Computed values

| crystal | symmetry | system | expt. | theory | remark | result |
|---|---|---|---|---|---|---|
| TlCaI₃ | Pnma | - | - | r²SCAN+rVV10 | - | decomposition energy (negative if stable) 6 meV/atom |
| TlPbPO₄ | Pnma | - | - | vdW-DF3-opt2 | - | E_f -1.86 eV atom⁻¹ |
| MoTe2: monolayer MoTe2 with 3 Mo added, structure 71f89e | - | - | - | Our DFT code (PBEsol) | - | E − E_initial -0.83 eV |
| Al2O3: α-Al2O3 with 1 C, 1 Mg and 2 H added, and 2 Al removed, in charge state +2, structure 6a3a63 | - | - | - | Our DFT code (PBEsol) | - | E − E_initial -7.52 eV |
| Ca₃Mg | Pm-3m | (110) surface plane | - | DFT-PBE | - | surface energy 0.52 J m⁻² |
| KH₃F₄ | R3 | - | - | DFT (r2SCAN) | - | density 1.82 g/cm^3; decomposition energy (negative if stable) 33 meV/atom; crystal binding energy relative to isolated atoms 3.47 eV atom⁻¹ |
| BaAcGaO4 | I4mm | - | - | DFT (r2SCAN) | - | E_f -2.92 eV atom⁻¹ |
| AcAlSi | Imma | (110) surface plane | - | DFT (r2SCAN) | - | surface energy 1.02 J m⁻² |
| BaZr2TeSe3 | I4/mmm | - | - | r²SCAN+rVV10 | - | E_f -1.69 eV atom⁻¹ |
| AcPdGe | P-6m2 | - | - | DFT (r2SCAN) | - | average volume per atom 24.9 Å³/atom |
| NaBaH₃ | Pnma | - | - | DFT (r2SCAN) | - | average volume per atom 16.2 Å³/atom |
| HfO2: the (−111) surface of monoclinic HfO2 with 1 C, 2 F and 3 H added, structure 9307b4 | - | - | - | DFT (r2SCAN) | - | E − E_initial -1.79 eV |
| CaSn2P2 | R-3m | - | - | r²SCAN+rVV10 | - | area-weighted mean surface energy from the Wulff construction 0.43 J m⁻²; Wulff area fraction of the main facet family 47 %; Wulff shape flatness 1.68; elongation of the Wulff shape 1; sphericity Ψ of the equilibrium particle shape 0.83; 5 nm particle formation energy -0.518 eV atom⁻¹ |
| rock-salt potassium iodide | - | - | - | r²SCAN+rVV10 | - | total magnetic moment per atom 0.00 Bohr magnetons per atom |
| GaSb, doped with 10^20.6 cm⁻³ Zn, grown at 700 °C with anion share 1 and 10^−1 bar of hydrogen, annealed at 400 °C | - | - | - | VASP (PBEsol) | - | log10 p (cm^-3) 20.60; log10 of the solubility limit in cm⁻³ 20.81 |
| lithium metatitanate | C2/m | - | Li2TiO3 (C2/c): volume = 8.86 Å³/atom (diffraction) | r²SCAN+rVV10 | - | average volume per atom 8.7 Å³/atom |
| BP containing 10^19 Be atoms/cm³, grown at 1100 °C and anion richness 0.5 (0 = anion-poor, 1 = anion-rich) | - | - | - | HSE (25% exact exchange, 33% in cubic BN) defect energies in mass action | - | log10 p (cm^-3) 18.73; supersaturation in energy terms 0.123 eV |
| LiSiBO₄ | C222₁ | - | LiSiBO4 (I-4): volume = 9.29 Å³/atom (diffraction) | DFT (r2SCAN) | - | average volume per atom 9.4 Å³/atom |
| Mg₂GaB₃ | P3m1 | spin-paired calculation | - | DFT (r2SCAN) | - | E_f -0.13 eV atom⁻¹ |
| Cd₂Zr₃Se₈ | R-3m | - | - | r²SCAN+rVV10 | - | E_f -1.20 eV atom⁻¹ |
| Mg₄ZnO₅ | I4/m | - | - | DFT (r2SCAN) | - | ion-clamped dielectric constant (r²SCAN) 3.31 |
| Si: silicon with 2 O and 1 Si added, structure 9f337b | - | - | - | Our DFT code (PBEsol) | - | E − E_initial 0.42 eV |
| Au₃P₂ | R-3m | (01-12) surface plane | - | DFT (r2SCAN) | - | surface energy 0.92 J m⁻² |
| HfV2C | P4/nmm | - | - | r²SCAN+rVV10 | - | maximum local moment m_max 0.98 μ_B; magnetisation μ0M 0.00 T; magnitude of the spin polarisation P at the Fermi energy 0.0 %; energetic preference for ferromagnetism over the lowest-lying alternative ordering -25 meV per magnetic atom |
| Tb₂TiN₂S₂ | Cmce | - | - | DFT (r2SCAN) | 4f moments left out | total magnetic moment per atom 0.00 Bohr magnetons per atom |
| silicon dimer terminated by NC– (left) and –OH (right) | - | - | - | DFT-PBE | - | sum of the strain and steric energies -0.07 eV per dimer |
| Ge2SiO6 | C2 | - | - | DFT (r2SCAN) | - | average volume per atom 13.2 Å³/atom |
| BaMgHg₂S₄ | I222 | (010) surface plane | - | r²SCAN+rVV10 | - | ionization potential 6.72 eV |
| RbSiN₂H | Cmce | - | - | r²SCAN+rVV10 | - | E_f -0.84 eV atom⁻¹ |
| beryllium-doped c-BN grown at 1700 °C (anion share 1) with a doping level of 10^20 cm⁻³ | - | - | - | VASP (PBEsol with hybrid band edges) | in holes, at the solubility limit | log₁₀(doping limit/cm⁻³) 16.17 |
| zinc oxide | P6₃mc | - | ZnO (wurtzite, P63mc): band gap = 3.44 eV (single crystal, 10 K, photoluminescence) | DFT (r2SCAN) | - | calculated Eg 1.17 eV |
| HfNF | R-3m | - | - | r²SCAN+D4 | - | density 9.01 g/cm^3 |